Li4AgAu3O4 (C2/m); hybrid DFT (HSE06); conduction-band effective mass 0.53 m₀
SnPbSi2O8 (P2/m, no. 10); DFT-PBEsol (remark: doubtful); mean electronic dielectric constant ε∞ 4.955; directionally averaged long-wavelength refractive index 2.226
Ru2GaP (P4/mmm, no. 123); vdW-DF2; theoretical bandgap energy 0.0 eV
AsP7 (P1, no. 1); vdW-DF2; formation energy from the elements 0.0 eV atom⁻¹
Cu2Ga2Se3S (C2, no. 5); PET-OMAD-S (machine-learned potential); V/N 21 Å^3/atom
SrAg2S2 (P-3m1, no. 164); SCAN; conduction-band effective mass 0.19 m₀
scheelite-type CaZnF4; WC; V/N 12 Å^3/atom; vs measured: volume = 13.00 Å³/atom (diffraction)
Al2S2Te (I4_1md, no. 109), keeping the Ga2S2Te lattice; PBE0; theoretical bandgap energy 4.2 eV
HgTe (P3_221, no. 154), shear strain of +3.6% between the [11-20] and [0001] directions; DFT-PBEsol; lowest optical phonon frequency at Γ (imaginary shown as negative) 21.29 cm^-1
InAl3N2As2 (P3m1, no. 156), pressurized to 20 GPa; HISS; V/N 15 Å^3/atom
CoPt3O6 (Cmmm, no. 65), pressurized to 4 GPa; AM05+U+SOC (remark: not the ground state); maximum spin magnetic moment on a single atom 2.771 μB; magnitude of the largest atomic orbital magnetic moment 0.253 μB
CaZrPbO5 (P-1, no. 2); DFT-PBEsol; lowest optical phonon frequency at Γ (imaginary shown as negative) 62.42 cm^-1; mean electronic dielectric constant ε∞ 5.366; directionally averaged long-wavelength refractive index 2.317
InGaAlSb2As (Cc, no. 9); MACE-MPA-0 (machine-learned potential); polycrystalline shear modulus in the Voigt-Reuss-Hill approximation 23.64 GPa; polycrystalline Young's modulus (Hill) 61.06 GPa; highest Gamma-point phonon wavenumber of the calculated cell 303.0 cm^-1; mixing enthalpy with respect to Cc InGaAlAs3 and Cc InGaAlSb3 12.80 meV per atom; Poisson's ratio νH in the Hill approximation 0.292; empirical-model Hv 3.569 GPa
YNbN2 (P6_3/mmc, no. 194); DFT-PBEsol; near-Fermi-level density of states (DOS, window half-width ≈ 0.2 eV) 0.021 states/eV per atom; polycrystalline shear modulus in the Voigt-Reuss-Hill approximation 169.8 GPa; polycrystalline Young's modulus (Hill) 416.1 GPa; c11 458.4 GPa; c12 145.1 GPa; c13 137.3 GPa
HfTaCSb (P-6m2, no. 187); r²SCAN-L; V/N 17 Å^3/atom
AuRhS2 (R-3m, no. 166); SevenNet-l3i5 (machine-learned potential); V/N 20 Å^3/atom
Sc2AlN3 (Immm, no. 71), pressurized to 10 GPa; DFT-PBEsol; longest N–X distance (X = first-shell neighbor) 2.204 Å; ΔV/V -4.056 %
Ti5WC3 (P3m1, no. 156); MACE-MPA-0 (machine-learned potential); V/N 13 Å^3/atom
BaPb3O4 (I4mm); DFT-PBEsol; V/N 20 Å^3/atom
Ti2NbRh3 (P4/mmm, no. 123); DFT (r2SCAN); V/N 15 Å^3/atom
Ta2GeP (Pc); hybrid DFT (HSE06); near-Fermi-level density of states (DOS, window half-width ≈ 0.4 eV) 0.404 states/eV per atom; highest Gamma-point phonon wavenumber of the calculated cell 376.6 cm^-1
O (P4_2/mnm, no. 136), pressurized to 1.5 GPa; mTASK; magnetic moment per atom 1.0 Bohr magnetons per atom
CuSbSe2 (Pnma), on the lattice of CuSbS2; DFT (r2SCAN); average nearest-neighbor distance ⟨dNN⟩ 2.389 Å; mean first-shell distance at the Se site 2.380 Å
SrV2PdO8 (P-3, no. 147); r²SCAN+D3(BJ) (remark: without LO-TO splitting); top zone-centre optical mode 959 cm^-1
MgCd2BeSSe3 (Pm, no. 6); PET-OMAD-S (machine-learned potential); bulk elastic modulus 54 GPa
Sr2PdH4 (I4/mmm, no. 139); hybrid DFT (HSE06) (remark: without LO-TO splitting); top zone-centre optical mode 1784 cm^-1
MgZn4Se2Te3 (R3m, no. 160); PBEsol+D3(BJ); harmonic average of the effective mass of holes over crystal directions 0.231 m₀
RhPdCuAl (F-43m), at 6 GPa; DFT (r2SCAN); V/N 13 Å^3/atom
InAlO3 (R3m, no. 160), ε_[11-20] = +1.5%, uniaxial; DFT-PBEsol; V/N 11 Å^3/atom
CaMg3Se4 (Cm, no. 8), pressurized to 3 GPa; DFT-PBEsol; V/N 25 Å^3/atom
SrAlGaB2O7 (R3, no. 146), ε_biax = +1.5% in the (0001) plane; DFT-PBEsol; theoretical lowest direct bandgap 4.307 eV
K4NaAg3O4 (I-42m, no. 121); DFT (r2SCAN); formation energy from the elements -0.8 eV atom⁻¹